Computed values

We ran r2SCAN meta-GGA on the (1-21) surface of Fe13Si2 [P-1] and found that its surface energy γ is 2.4 J/m^2.
When a (0001)-oriented rhombohedral Mg9Nb7O24 surface [R3] is calculated with r2SCAN meta-GGA, the surface energy γ is 1.1 J/m^2.
We ran r2SCAN meta-GGA on ThNi5 [P6/mmm] and found that its net magnetic moment μ is 0.2 μB/atom.
We ran r²SCAN+rVV10 on VSb3S6 [P21/m] and found that its formation energy per atom is -0.5 eV/atom.
When the (211) surface of FrAu [Pm-3m] is calculated with r2SCAN meta-GGA (remark: perhaps lowered by a distortion), the surface energy γ is 0.2 J/m^2.
When scheelite-type strontium molybdate(VI) is calculated with r2SCAN meta-GGA, the bulk modulus B is 73 GPa. In the lab, it shows a bulk modulus of 71 GPa (scheelite, powder, 300 K, high-pressure x-ray diffraction).
When CoMnGaCrN4 [Amm2] is calculated with r2SCAN meta-GGA, the net magnetic moment μ is 0.0 μB/atom.
We ran r2SCAN meta-GGA on orthorhombic Cr3SiP2 [Pnma] and found that its shear modulus of elasticity is 82 GPa and its modulus of elasticity in tension is 193 GPa.